Calculated properties

Y2Mn2S7 (Fd-3m) | PBEsol | volume: 19.3 Å³/atom
AlFeLa2O6 (P4/mmm) | CHGNet 0.3.0 (machine-learned potential) | volume: 11.7 Å³/atom
Al2InSc3N6 (Amm2) | r2SCAN | volume: 12.5 Å³/atom
barium orthogermanate (Pnma), at 6 GPa | rigid-ion Morse (force field) | volume: 16.1 Å³/atom
SnAg2Li (P4/mmm) | PBEsol | volume: 17.6 Å³/atom; vs experiment: SnAg2Li (Fm-3m): volume = 17.90 Å³/atom (293 K, diffraction)
ordered ZrS1.5Se0.5 (P3m1) | PBE+D3(BJ) | volume: 22.3 Å³/atom
Mo3ZrTe8 (Pm) | rVV10 | volume: 27.3 Å³/atom
MoSSe (P-3m1) | GFN1-xTB (tight binding) (remark: doubtful: it relaxed to a cell whose proportions differ from the given one's by over 8%) | volume: 19.0 Å³/atom
hexagonal titanium diboride | PBEsol | volume: 8.4 Å³/atom; vs experiment: volume = 8.55 Å³/atom (diffraction)
AgNa2I3 (P-3m1) | r2SCAN | volume: 32.0 Å³/atom
AgBSn (P63/mmc) | PET-OMAD-S (machine-learned potential) | volume: 17.5 Å³/atom
Cu3Ni2 (C2/m) | MACE-MPA-0 (machine-learned potential) | volume: 11.5 Å³/atom
ordered CdSe0.375Te0.625 (Pm), -2.4% [010] uniaxial strain | MACE-MPA-0+D3(BJ) (machine-learned potential) | volume: 32.4 Å³/atom
ordered GeS0.25Te0.75 (Pm), under biaxial strain of +3% in the (010) plane | rev-vdW-DF2 | volume: 27.5 Å³/atom
MnMoN (C2/c) | PET-OMat-S (machine-learned potential) | volume: 11.0 Å³/atom
NiCoFe2 (R3m) | EAM (force field) | volume: 11.3 Å³/atom
WTiCP (P-6m2) | optB86b-vdW | volume: 12.4 Å³/atom
Ga3InN4 (P-43m) | revPBE | volume: 13.2 Å³/atom
zinc-blende gallium arsenide | GFN1-xTB (tight binding) | volume: 24.1 Å³/atom; vs experiment: volume = 22.59 Å³/atom (diffraction)
ZnGaAlO4 (R3m) | SevenNet-l3i5 (machine-learned potential) | volume: 10.7 Å³/atom
SnGe (P63mc), -1.2% uniaxial strain along [0001] | PBEsol | volume: 28.3 Å³/atom
TaVS5 (I4mm) | PBE | volume: 32.0 Å³/atom
ordered Cd0.25Mg0.75S0.625Se0.375 (P3m1), under biaxial strain of +1.5% in the (0001) plane | PBEsol | volume: 24.8 Å³/atom
NbTiO4 (I-4m2), under biaxial strain of +1.2% in the (001) plane | CHGNet 0.3.0 (machine-learned potential) | volume: 12.7 Å³/atom
Pd2PtTiSi4 (Pm), -1% [010] uniaxial strain | PBEsol | volume: 14.9 Å³/atom
CrAuO2 (C2/m) | PBEsol | volume: 11.6 Å³/atom
WTiN2 (P4/mmm) | MACE-MPA-0 (machine-learned potential) | volume: 9.8 Å³/atom
Ge3N4 (P31c) | r2SCAN | volume: 12.4 Å³/atom
collinsite (MgCa2H4P2O10), under biaxial strain of -2% in the (001) plane | MACE-MPA-0 (machine-learned potential) | volume: 9.9 Å³/atom; vs experiment: unstrained MgCa2H4P2O10 (P-1): volume = 9.77 Å³/atom (diffraction)
AgNaFBr (R3m) | WC | volume: 19.1 Å³/atom
B20 CoGe (P213) | LDA | volume: 11.7 Å³/atom
PdAgCu2 (P4/mmm) | PBEsol | volume: 13.5 Å³/atom